Calculated properties

| compound | space group | system | functional | remark | result | experiment |
|---|---|---|---|---|---|---|
| t-Te | - | +1.5% uniaxial strain along [1-100] | r2SCAN+D3(BJ) | - | energy relative to the unstrained cell 0.218 meV/atom; uniaxial stress, positive in tension 0.273 GPa | - |
| rhombohedral Pt2CoNiSi8 | R3m | - | SevenNet-l3i5 (machine-learned potential) | - | volume 14.5 Å³ per atom | - |
| hexagonal TaTi2C2Si | P-6m2 | +0.8% uniaxial strain along [11-20] | DFT-r2SCAN | - | density of states within about 0.4 eV of the Fermi level 0.351 states/eV per atom; energy relative to the unstrained cell 0.527 meV/atom; uniaxial stress, positive in tension 1.977 GPa | - |
| orthorhombic MgAl3 | Cmmm | +3% biaxial strain in the (001) plane | DFT-PBEsol | - | theoretical band gap 0.00 eV | - |
| AlB2As3 | Amm2 | - | PBE+D3(BJ) | - | energy of formation 0.60 eV per atom | - |
| SrVMn2O7 | Pmmn | - | PBE+U | - | volume 14.5 Å³ per atom | - |
| BiInS2Te | Imm2 | - | r2SCAN+SOC | doubtful: it includes the strain energy of another functional's geometry | energy of formation -0.28 eV per atom | - |
| monoclinic ZrPtS4 | C2/m | +1.6% uniaxial strain along [001] | SCAN | - | mean electron mass 0.40 electron masses | - |
| willemite-II Si3N4 | I-43d | - | PBE0@PBE | - | theoretical band gap 6.24 eV | Si3N4 (amorphous): band gap 5.0 eV (298 K) |
| monoclinic CuMoP2S6 | C2 | - | rev-vdW-DF2 | - | mean distance from the Mo site to its 6 nearest neighbours 2.510 Å | - |
| InSb3Se3Te3 | Cm | - | PBE+D3(BJ) | - | volume 29.2 Å³ per atom | - |
| Zr2PbO3 | P-6m2 | at 3 GPa | DFT-PBE | - | density of states within about 0.2 eV of the Fermi level 0.513 states/eV per atom | - |
| tetragonal NbWAl6 | P4/mmm | at 16 GPa | DFT-PBEsol | - | volume 13.9 Å³ per atom | - |
| orthorhombic Bi2O3 | Fdd2 | +1% biaxial strain in the (010) plane | DFT-PBEsol | - | longest distance from O to its first shell of neighbours 2.267 Å; strain normal to the (010) plane -0.774 % | - |
| cubic MgSc2S4 | Fd-3m | started as Fd-3m | DFT-PBEsol | - | theoretical smallest direct gap 1.464 eV | band gap 3.0 eV (powder, 300 K, optical) |
| monoclinic HfTi2C3 | C2/m | -2% uniaxial strain along [100] | PET-MAD-S 1.6 (machine-learned potential) | - | energy relative to the unstrained cell 5.444 meV/atom; uniaxial stress, positive in tension -7.912 GPa | - |
| orthorhombic Ca4Mn6WO16 | Fmm2 | - | PBE+U | - | net moment 0.00 μB per atom | - |
| rhombohedral Cs4BaBr6 | R-3c | +2.4% uniaxial strain along [11-20] | DFT-PBE | - | lattice constant a 14.29 Å; lattice constant c 17.67 Å; density 3.603 g/cm³; mean distance to the nearest neighbour 3.395 Å; shortest distance from Cs to its first shell of neighbours 3.639 Å; longest distance from Cs to its first shell of neighbours 4.163 Å | - |
| monoclinic TaNb2CP2 | Cm | - | DFT-PBE | - | volume 14.7 Å³ per atom | - |
| TaWCo6 | P-6m2 | - | rSCAN | - | theoretical band gap 0.00 eV | - |
| orthorhombic WMoN2 | Pmm2 | - | MACE-MPA-0 (machine-learned potential) | without LO-TO splitting | top optical phonon 631 cm⁻¹ | - |
| rhombohedral Y2FeAl3 | R-3m | - | PET-OMat-S (machine-learned potential) | - | energy of formation -0.41 eV per atom | - |
| In5AlSb6 | P3m1 | - | DFT-r2SCAN | - | volume 34.2 Å³ per atom | - |
| tetragonal BaGa2B2 | I4/mmm | - | PET-OMat-S (machine-learned potential) | - | lowest optical phonon at the zone centre (negative if imaginary) 92.06 cm⁻¹ | - |
| tetragonal Li2SnWO6 | P4/m | at 2.5 GPa | DFT-PBEsol | - | theoretical band gap 2.34 eV | - |
| trigonal PbZnSSe | P3m1 | - | HSE06@PBE | - | theoretical smallest direct gap 1.687 eV | - |
| monoclinic RuFeS4 | P2/m | - | DFT (LDA) | doubtful | mean electron mass 0.60 electron masses | - |
| monoclinic Ge13Si3 | Cm | -1.5% uniaxial strain along [010], other dimensions held | Tersoff (force field) | - | energy relative to the unstrained cell 2.562 meV/atom; uniaxial stress, positive in tension -2.491 GPa | - |
| trigonal Ta2TiC3 | P-3m1 | on the lattice of Hf2TiC3 | PW91 | - | density of states within about 0.2 eV of the Fermi level 0.346 states/eV per atom | - |
| L12 Pt3Al | - | +1.6% biaxial strain in the (001) plane | MEAM (force field) | - | energy relative to the unstrained cell 5.729 meV/atom; mean in-plane stress, positive in tension 3.792 GPa | - |
| hexagonal In3GaN4 | P6_3mc | +2% biaxial strain in the (10-10) plane | GFN1-xTB (tight binding) | - | volume 16.4 Å³ per atom | - |
| PtMn3 | Pm-3m | - | DFT-PBE | not the ground state; without LO-TO splitting | top optical phonon 229 cm⁻¹ | - |